According to GGA-PBEsol, Pb3Si3P8 (P-6) has an enthalpy of formation of 0.32 eV atom⁻¹.
According to GGA-PBE, AlTaO4 (Cmmm) ((100) biaxial strain, ε = +1%) has a longest Al bond length in the first coordination shell of 2.006 Å and a (100) out-of-plane strain of -0.182 %.
According to SevenNet-l3i5 (machine-learned potential), Sn (Pm-3m) has an arithmetic mean of the Voigt and Reuss shear moduli of 10.68 GPa, a Hill-averaged Young's modulus of 29.36 GPa, an elastic stiffness c11 of 85.37 GPa, an elastic stiffness c12 of 15.97 GPa, an elastic stiffness c44 of 3.46 GPa and a Hill-averaged Poisson ratio of 0.375. In experiments on Sn (I41/amd), the Young's modulus is 55 GPa (polycrystal, rolled) and the Poisson's ratio is 0.33 (293 K, annealed). In experiments on Sn (body-centred tetragonal, I41/amd), the shear modulus is 19 GPa.
At the r²SCAN level, Cu6Ti2CrF18 (P-3m1) shows a net spin moment of 0.15 μB/atom.
According to GGA-PBEsol, half-Heusler HfNiSi has a CBM effective mass of 0.60 m0.
According to DFT-LDA, WSnS4 (P3m1) has an electronic DOS in a window of about ±0.2 eV centered on the Fermi energy of 0.226 states/eV per atom.
According to r²SCAN, Re3B (Cmcm) (at 9 GPa) has an electronic DOS in a window of about ±0.2 eV centered on the Fermi energy of 0.514 states/eV per atom.
According to MACE-MPA-0 (machine-learned potential), NaLiMn2S4 (Pm) has an enthalpy of formation of -0.68 eV atom⁻¹.
According to GGA-PBE, WTiO4 (Pmn21) (+3.6% shear strain between [010] and [001]) has a calculated band gap of 0.00 eV.
At the GGA-PBE level, RuCu4Al10 (R-3m) (+1.6% biaxial strain in the (0001) plane) shows a calculated band gap of 0.00 eV.
According to HSE06@PBE, CdSnO3 (Pnma) has a calculated lowest direct bandgap of 2.486 eV. Measurements on it find a band gap of 3.0 eV (powder).
According to GGA-PBEsol, CoSn2 (I4/mcm) (remark: without LO-TO splitting) has a highest Γ-point phonon frequency of 231 cm-1.